DFT results

According to r2SCAN, Sc3PtRh2Ga3 (#189) has a formation energy of -1.0 eV/atom.
According to LDA, PbSi4C5 (#44) (remark: doubtful: it includes the strain energy of another functional's geometry) has a formation energy of 0.2 eV/atom.
According to PET-OMat-S (machine-learned potential), ScZr2Ga6 (P6/mmm) (remark: doubtful: it relaxed to a cell whose proportions differ from the given one's by over 8%) has a formation energy of -0.5 eV/atom.
At the BLYP level, CaCu2SiS4 (#121) (ε_[100] = +0.8%, uniaxial) shows an energy difference ΔE with respect to the unstrained lattice of 0.176 meV/atom and a longitudinal stress in uniaxial tension (+) or compression (−) of 0.357 GPa.
At the HSE06 level, NbWSnP (#44) shows a calculated energy band gap of 0.0 eV.
According to HISS+SOC, MAX-phase Ta2GaC (under biaxial strain of -2.4% in the (0001) plane) has a calculated energy band gap of 0.0 eV.
According to LDA (VWN)+SOC, Zr2NbB6 (#191) has a DOS within ~0.2 eV of EF of 0.211 states/eV per atom.
At the PET-OMat-S (machine-learned potential) level, CaGa2Te4 (Cccm) shows a formation energy of -0.7 eV/atom.
According to SCAN+rVV10, InGaSb2Se2 (Pm) has an atomic volume of 31 Å^3/atom.
At the PBEsol level, BeCu2GeSe4 (#121) shows a frequency of the lowest Γ-point optical mode (negative values denote imaginary frequencies) of 71.82 1/cm, a lattice thermal conductivity (κxx + κyy + κzz)/3 at 300 K of 9.484 W m-1 K-1, an in-plane (⊥ c) lattice thermal conductivity at 300 K of 10.11 W m-1 K-1, a phonon thermal conductivity along the c-axis at 300 K of 8.233 W m-1 K-1 and an average κL at 300 K (isotopically pure) of 9.722 W m-1 K-1.
According to rVV10, MgMoO4 (#15) has a formation energy of -2.5 eV/atom. As measured, MgMoO4 (C2/m) has a formation enthalpy of -341.2 kcal/mol (298 K, EMF).
At the HSE06 level, YScIn2N4 (#160) (ε_[0001] = -2%, uniaxial) shows a calculated minimum vertical band gap of 2.616 eV.
At the LAK level, ordered BeSn0.5Ge0.5P2 (#82) (under biaxial strain of -1% in the (001) plane) shows a calculated energy band gap of 1.5 eV.
According to r²SCAN+rVV10, V3ZnC2 (#194) has an atomic volume of 11 Å^3/atom.
According to SevenNet-0 (machine-learned potential), ScZrZn2 (#123) has a bulk elastic modulus of 81 GPa.
According to LDA, baddeleyite TiO2 has an atomic volume of 9 Å^3/atom. In experiments on TiO2 (P21/c), the volume is 8.68 Å³/atom (diffraction).
According to HSE06, InNbF6 (#225) has a calculated minimum vertical band gap of 4.225 eV.
At the r2SCAN level, Au4Mg3In5 (#215) (remark: without LO-TO splitting) shows a highest optical phonon frequency at Γ of 215 1/cm.
At the DSH level, ordered Mg0.75Zn0.25O (#44) (pressurized to 12 GPa) shows a calculated minimum vertical band gap of 6.636 eV.
According to HSE06, Pt5Al3 (#65) has a formation energy of -1.1 eV/atom. When Pt5Al3 (Pbam) is measured, the formation enthalpy is -704 kJ/mol (quoted from the de Boer and Pretorius compilations).
At the HSE06 level, ordered W0.4Mo0.6 (#166) shows a DOS within ~0.2 eV of EF of 0.393 states/eV per atom.
According to rev-vdW-DF2, ScInZnSe3 (#63) (under biaxial strain of +2% in the (010) plane) has an atomic volume of 25 Å^3/atom.
At the r2SCAN level, Ru2Al3 (#139) shows a DOS within ~0.2 eV of EF of 0.244 states/eV per atom.
At the PBEsol level, LuInV2O8 (#119) shows a me* of 1.83 m_e.
At the r²SCAN+rVV10 level, Ge3Te4 (#166) shows a frequency of the lowest Γ-point optical mode (negative values denote imaginary frequencies) of 23.68 1/cm.
According to r2SCAN, BaAg2InSn (#119) has an atomic volume of 27 Å^3/atom.
According to LDA, Pb2CdI6 (P-31m) (at 6 GPa) (remark: without LO-TO splitting) has a highest optical phonon frequency at Γ of 154 1/cm.
According to PET-OMat-S (machine-learned potential), Ni6SiSb (#123) has a bulk elastic modulus of 184 GPa.
According to LDA, ordered In0.25Ga0.5Al0.25Sb (#156) has a frequency of the lowest Γ-point optical mode (negative values denote imaginary frequencies) of 31.45 1/cm.
According to HSE06, BN (#42) (under biaxial strain of +1% in the (010) plane) has a calculated energy band gap of 4.6 eV. Experiment gives unstrained BN (h-BN, P63/mmc) a band gap of 5.97 eV (approximate).
At the WC level, TaAl (#129) shows a DOS within ~0.2 eV of EF of 0.633 states/eV per atom and a Fermi velocity averaged over the Fermi surface of 4.723 10⁵ m/s.
At the PET-OMat-S (machine-learned potential) level, ordered SnS0.4Se0.4Te0.2 (#160) shows an atomic volume of 28 Å^3/atom.